Calculated properties

| Compound | Space group | Case | Theory | Result | expt. |
|---|---|---|---|---|---|
| LaMg2Ge2 | P4/mmm, #123 | (111) face | r2SCAN | work function 3.82 eV | - |
| beryllium-doped GaAs containing 50 mol% GaP, with a dopant concentration of 10^17.25 cm⁻³, after growth in 10^−1 bar of hydrogen at 600 °C and anion share 0.4 followed by annealing at 475 °C | - | - | VASP (PBEsol with hybrid band edges) | log10 of the holes per cm³ 17.22; log10 of the solubility per cm³ 19.03; supersaturation -0.594 eV | - |
| rock-salt VN | - | - | r2SCAN+rVV10 | density 6.09 g/cm³; energy above competing phases 141 meV/atom; cohesive energy 6.16 eV/atom; states at Fermi level 0.79 per eV per atom | density = 6.13 g/cm³ (298 K), cohesive energy = 6.34 eV per atom (NaCl type) |
| Th5N6H2 | R-3m, #166 | - | r2SCAN+rVV10 | magnetic moment 0.00 μB per atom | - |
| La2LuScO6 | R3, #146 | - | HSE06 | theoretical least direct gap 6.00 eV | - |
| AlSi5As8 | P-42m, #111 | (001) face | r2SCAN | work function 4.07 eV | - |
| YRe4Al8 | I4/mmm, #139 | - | r2SCAN | density 8.30 g/cm³; energy above competing phases 2 meV/atom; cohesive energy 5.26 eV/atom; states at Fermi level 0.32 per eV per atom | - |
| CsPt2Ge | R-3m | (0001) surface, another cut | PBE | surface energy 0.51 J/m² | - |
| Nd3AlTi3O12 | P1, #1 | - | r2SCAN | formation energy -3.51 eV per atom | - |
| YbRh | Pm-3m | (211) surface | r2SCAN+rVV10 | work function 3.28 eV | - |
| CsPbF3 | R3c | - | r2SCAN | volume 22.1 Å³ per atom | volume = 21.84 Å³/atom (diffraction) |
| NiPdO4 | P2/c, #13 | (100) face | HSE06, with the vacuum from r2SCAN+rVV10 | ionisation energy by HSE06 at the most stable face 9.15 eV; electron affinity by HSE06 6.73 eV | - |